Computed values

Task: estimate the r2SCAN+rVV10 result for the (010) face of Mg2MnTe3 (No. 9) (Mg2Te2-terminated, with MgMnTe2 beneath and, on the other side, MgMnTe2-terminated, with MgMnTe2 beneath).
Answer: mean surface energy 0.48 J/m² and mean tensile surface stress averaged over directions 0.2 N/m

Task: estimate the r2SCAN+rVV10 result for Nd2Te5 (No. 63).
Answer: volume 31 Å³/atom
In experiments on it, the volume is 30.62 Å³/atom (diffraction).

Q: What does HSE06 hybrid DFT give for a Br-on-O antisite defect in SrBiO2Br (No. 63) (remark: further charges may be stable)?
A: The transition level above valence band (+1/-1) is 3.00 eV and the transition level below conduction band (+1/-1) is 1.26 eV.

Task: estimate the r2SCAN meta-GGA result for the (110) face of CuBe2GaS4 (No. 121) (Be2S2-terminated, with CuGaS2 beneath, from the bulk band edges).
Answer: ionization energy 5.9 eV

Q: What does CCSD(T) embedded in RPA+ give for a neutral O monovacancy in SiO2 (α-quartz, neutral) (remark: this method missed its lab check)?
A: The formation energy (against half a free O2 molecule) is 5.93 eV.

Task: estimate the r2SCAN with HSE06 band edges result for a Sb substitutional on Ge in stannite Cu2CdGeSe4 (No. 121) (defect formation energy minimized over growth conditions).
Answer: formation energy with Fermi level in mid gap 0.93 eV

Q: What does HSE06 hybrid DFT give for the (110) face of M-Nb2O5 (terminated by 4 O, with 3 O beneath, from the bulk band edges)?
A: The ionization energy is 7.1 eV.
In the lab, Nb2O5 (phase not stated) shows an ionisation energy of 7.79 eV.

Q: What does r2SCAN meta-GGA give for a dilute Sb impurity in TiSi (No. 63) (remark: it replaces Si; with a chemical potential of -0.54 eV for the replaced atom)?
A: The heat of solution from its element is 1.50 eV.